Computed values

DFT-PBEsol predicts that trigonal InSnAu2Co (space group P3m1, no. 156) (non-spin-polarized) has a computed E_g of 0.00 eV.
DFT-PBEsol predicts that triclinic In2Cu2Se2TeS (space group P1, no. 1) has a formation enthalpy of -0.37 eV per atom.
Stillinger-Weber (force field) predicts that trigonal ZnHgCdS3 (space group P3m1, no. 156) has a Voigt–Reuss–Hill shear modulus of 33.75 GPa, an E_Hill of 88.48 GPa, an elastic stiffness c11 of 127.9 GPa, an elastic stiffness c12 of 53.28 GPa, an elastic stiffness c13 of 51.95 GPa and an elastic stiffness c33 of 131.0 GPa.
PET-OMat-S (machine-learned potential) gives tetragonal In5CoGd (space group P4/mmm, no. 123) a Voigt–Reuss–Hill shear modulus of 38.58 GPa, an E_Hill of 96.69 GPa, an elastic stiffness c11 of 116.1 GPa, an elastic stiffness c12 of 32.06 GPa, an elastic stiffness c13 of 43.43 GPa and an elastic stiffness c33 of 118.4 GPa.
DFT-r2SCAN predicts that cubic Co3Fe (space group Pm-3m, no. 221) (same cell size and shape as TiCo3) has a total magnetic moment per atom of 2.06 μ_B/atom.
DFT-PBEsol gives trigonal PtAgB (space group P-3m1, no. 164) (-1% [11-20] uniaxial strain) (remark: doubtful) an E_strain of -0.037 meV per atom.
DFT-PBEsol gives triclinic Ir2Cu2Ag2Ni (space group P1, no. 1) (68% unlike-species pairs, P1 ordering) a volume per atom of 13.6 A^3/atom.
GFN1-xTB (tight binding) predicts that TiNbV2N4 (space group P4/mmm) (-1% biaxial strain in the (110) plane) has an E_strain of 0.564 meV per atom and a half-trace of the in-plane stress tensor (compression negative) of -2.005 GPa.
DFT-PBEsol predicts that orthorhombic CuUCsSe3 (space group Cmcm, no. 63) (+0.5% (100) biaxial strain) has an a-axis lattice constant of 4.030 angstrom, a b lattice parameter of 15.89 angstrom, a c-axis lattice parameter of 10.55 angstrom, a volumetric mass density of 6.602 g/cm^3, an average nearest-neighbour interatomic distance of 2.677 angstrom and a minimum first-shell distance around U of 2.792 angstrom. As measured, CuUCsSe3 (Cmcm) has a = 4.144 Å (153 K, on the paper's own axes).
DFT-PBEsol gives orthorhombic ReMgS4 (space group Cmmm, no. 65) a volume per atom of 19.7 A^3/atom.
DFT-PBEsol gives rhombohedral AlRuBi2O6 (space group R-3, no. 148) (+1% (0001) biaxial strain) a volume per atom of 11.6 A^3/atom.
PET-OMat-S (machine-learned potential) gives cubic IrV4Nb (space group F-43m, no. 216) a bulk modulus B_0 of 200 GPa.